First-principles data

* TiNiCuAl (space group F-43m): hybrid DFT (HSE06) (remark: doubtful: it includes the strain energy of another functional's geometry) formation energy -0.5 eV per atom
* CaNiSiGe2 (space group I4mm), fixed CaPtSiGe2 cell: DFT (PBEsol) resistivity times mean free path, ρλ (along c) 18.23 10⁻¹⁶ Ω m²
* BaSrTe2 (space group R-3m), -1.5% strain applied along the [11-20] axis: DFT (PBEsol) volume 39 Å³ per atom
* CsPbBr3 (space group R-3c), +1.5% isotropic strain within the (0001) plane: DFT (PBEsol) (remark: without LO-TO splitting) highest zone-center phonon frequency 153 cm⁻¹
* SbAsP6 (space group R3): DFT (PBEsol) lowest optical phonon at the zone centre (negative if imaginary) 62.21 cm⁻¹
* Zr3Ti3Ge2As (space group P-62m), +2% isotropic strain within the (0001) plane: BLYP density of states within about 0.2 eV of the Fermi level 0.416 states/eV per atom
* SnGe12Si3 (space group P3m1), -3% isotropic strain within the (0001) plane: DFT-LDA volume 21 Å³ per atom
* rock-salt GaP: DFT (r2SCAN) lattice constant a 5.118 Å, density 4.988 g/cm³, mean distance to the nearest neighbour 2.559 Å, mean distance from P to its 6 nearest neighbours 2.559 Å [measured: GaP (zinc-blende, F-43m): density = 4.129 g/cm³ (X-ray density from lattice constant)]
* Cd4S3Se (space group I4/mmm): hybrid DFT (HSE06) calculated smallest direct gap 1.754 eV
* HfMoTiN3 (space group P-3m1): DFT (PBEsol) (remark: without LO-TO splitting) highest zone-center phonon frequency 577 cm⁻¹
* PdCuGa2 (space group Fm-3m): HISS calculated band gap 0.0 eV
* KH2I (space group Pmmn): SevenNet-l3i5+D3(BJ) (machine-learned potential) (remark: doubtful: it relaxed to a cell whose proportions differ from the given one's by over 8%) lowest optical phonon at the zone centre (negative if imaginary) -103.2 cm⁻¹
* KGaF3 (space group P-1): DFT (r2SCAN) (remark: doubtful) hole mass (harmonic mean over directions) 4.515 m_e
* TiO2-II (space group Pbcn), -1% isotropic strain within the (001) plane: hybrid DFT (HSE06) calculated band gap 4.2 eV [measured: TiO2 (Pbcn): band gap = 3.18 eV (powder, nanostructure, valence-loss EELS and UV-VIS diffuse reflectance)]
* Mg2Pb3S3Se2 (space group R-3m), -2% biaxial strain in the (10-10) plane: DFT (r2SCAN) energy relative to the unstrained cell 6.424 meV/atom, mean in-plane stress, positive in tension -2.162 GPa
* VIr3 (space group Pm-3m): PBEsol+DMFT largest lasting moment of a d shell in the paramagnet 0.143 μB, largest instantaneous moment of a d shell 1.816 μB, mass enhancement of the quasiparticles 1.092